Computed values

DFT-LDA run on zinc-blende InSb [F-43m], +3.6% uniaxial strain along [110], other dimensions held (remark: without LO-TO splitting) finished: highest optical phonon frequency at Γ = 172 cm⁻¹ [observed: unstrained InSb (F-43m): highest zone-centre phonon 184.8 cm⁻¹]
r2SCAN+SOC run on Pd4V5Ta [No. 65] finished: volume per atom = 14 Å3/atom
HSE06 hybrid DFT run on AlB2N3 [Cm], -1% uniaxial strain along [100] finished: calculated bandgap energy = 4.0 eV
HSE06 hybrid DFT run on Cu5Au [No. 123] finished: calculated bandgap energy = 0.0 eV
vdW-DF3-opt1 run on CdZnBa4 [No. 65] finished: volume per atom = 42 Å3/atom
Stillinger-Weber (force field) run on Cd5SeTe4 [R3m], -3% biaxial strain in the (0001) plane, other dimensions held finished: lowest q = 0 optical phonon frequency ν_opt (minus sign if imaginary) = 31.14 cm⁻¹
WC run on Ba3Se2Te [No. 164] finished: electron effective mass = 0.40 m_0
r2SCAN meta-GGA run on ScNaTe2 [P-3m1] finished: volume per atom = 29 Å3/atom
r2SCAN meta-GGA run on GeTiO4 [Cc], -2% biaxial strain in the (100) plane finished: lattice parameter a = 5.676 Å, mass density = 2.598 g/cc, average nearest-neighbour interatomic distance = 1.746 Å, shortest O nearest-neighbour distance = 1.734 Å, maximum distance from O to its first-shell neighbors = 1.807 Å, out-of-plane strain ε_⊥ for the (100) orientation = 1.460 %
DFT-LDA run on AlCuLa2 [No. 25] (remark: doubtful: it includes the strain energy of another functional's geometry) finished: heat of formation = -0.2 eV/atom
DFT (PBEsol) run on PtTiZr [No. 74] finished: bulk modulus B_0 = 176 GPa
DFT-LDA run on Al3Cu3NbMo [No. 99] finished: density of states within about 0.2 eV of the Fermi energy = 0.658 states/eV per atom
r2SCAN meta-GGA run on ZrNb5 [Cmmm] (remark: doubtful) finished: ρ(300 K) = 56 micro-ohm cm
PBEsol+DMFT run on NbLiS3 [No. 161] finished: largest persistent d-electron local moment in the paramagnet = 0.064 Bohr magnetons, max. d-shell μ_inst = 1.630 Bohr magnetons
HISS run on paramontroseite vanadium dioxide finished: volume per atom = 11 Å3/atom [observed: volume 11.21 Å³/atom (diffraction)]
SevenNet-l3i5 (machine-learned potential) run on Rh2BaSb2 [No. 139] (remark: doubtful: it relaxed to a cell whose proportions differ from the given one's by over 8%) finished: second-order elastic constant C44 = 12.25 GPa, Poisson's ratio (Voigt–Reuss–Hill average) = 0.396, longitudinal wave speed c_L in a polycrystal = 3.137 km/s, polycrystalline shear wave velocity = 1.301 km/s, Debye temperature from elastic constants = 150.1 K